DFT results

compound & symmetry & functional & result & experimental value \\
\hline
L21 Ru$_{2}$FeSn & - & DFT (PBE) & θ$_{D}$^el 386.9 K & - \\
trigonal Mg$_{3}$P$_{2}$ & P$\bar{3}$m1, trigonal & DFT (r2SCAN) & θ$_{D}$^el 448.8 K & - \\
orthorhombic CdZnGeO$_{4}$ & Pmma, orthorhombic & DFT (PBE) & θ$_{D}$^el 433.8 K & - \\
NiZnSn2 & P-3m1 & DFT (PBEsol) & θ$_{D}$^el 279.5 K & - \\
monoclinic Na$_{2}$ZnHfO$_{4}$ & C2/m, monoclinic & DFT (PBEsol) & θ$_{D}$^el 440.0 K & - \\
rhombohedral AgSbS$_{2}$ & R3m, rhombohedral & DFT (PBE) & θ$_{D}$^el 195.3 K & - \\
trigonal Zn$_{3}$SeTe$_{2}$ & P3m1, trigonal & PBEsol+D3 & θ$_{D}$^el 218.9 K & - \\
orthorhombic BaHgFeAs$_{2}$ & F222, orthorhombic & PET-OMat-S (machine-learned potential) & θ$_{D}$^el 173.3 K & - \\
orthorhombic In$_{8}$P$_{7}$As & Fmm2, orthorhombic & PET-OMAD-S (machine-learned potential) & θ$_{D}$^el 283.2 K & - \\
orthorhombic SrCaHf$_{2}$O$_{6}$ & Cmmm, orthorhombic & r2SCAN+D3(BJ)-ATM & θ$_{D}$^el 533.1 K & - \\
rock-salt InN & Fm-3m & DFT (PBE) & θ$_{D}$^el 479.1 K & InN (wurtzite, P63mc): Debye temperature 660 K (calorimetric, calorimetry) \\
tetragonal NbP$_{4}$ & P4/mmm, tetragonal & MACE-MPA-0 (machine-learned potential) & θ$_{D}$^el 503.4 K & - \\
orthorhombic RuC$_{2}$ & Pmmn, orthorhombic & PET-OMAD-S (machine-learned potential) & θ$_{D}$^el 696.9 K & - \\
monoclinic Mg$_{4}$SnSiO$_{8}$ & C2/m, monoclinic & DFT (PBE) & θ$_{D}$^el 645.8 K; direction-averaged hole mass m$_{h}$ (harmonic mean) 3.591 m0 & - \\
orthorhombic InAs & Immm, orthorhombic & PBE+D4 & θ$_{D}$^el 237.1 K & InAs (sphalerite, F-43m): Debye temperature 249 K \\
rhombohedral AgZn & R$\bar{3}$m, rhombohedral & MACE-MPA-0 (machine-learned potential) & θ$_{D}$^el 219.8 K & AgZn (Pm-3m): Debye temperature 217 K (from the low-temperature heat capacity, on a polycrystal) \\
InGa2P3 & P3m1 & DFT (r2SCAN) & θ$_{D}$^el 390.6 K & - \\
CuZnO2 & P3m1 & revPBE & θ$_{D}$^el 316.4 K & - \\
monoclinic Ga$_{6}$AsSb$_{5}$ & Cm, monoclinic & MACE-MPA-0 (machine-learned potential) & θ$_{D}$^el 239.0 K & - \\
hcp Cu & P6$_{3}$/mmc, hexagonal & BLYP & θ$_{D}$^el 309.0 K & Cu (fcc, Fm-3m): Debye temperature 310 K (approximate, temperature dependent) \\
zinc-blende CdTe & F$\bar{4}$3m, cubic & DFT (PBEsol) & θ$_{D}$^el 160.3 K & Debye temperature 160 K (zincblende, calorimetric, low-temperature limit) \\
orthorhombic In$_{4}$PSb$_{3}$ & Pmm2, orthorhombic & DFT (PBEsol) & θ$_{D}$^el 211.9 K & - \\
trigonal GeSi$_{3}$ & P3m1, trigonal & DFT (PBE) & θ$_{D}$^el 520.8 K & - \\
orthorhombic NbTiGe$_{2}$ & Pmmm, orthorhombic & PET-OMat-S (machine-learned potential) & θ$_{D}$^el 345.1 K & - \\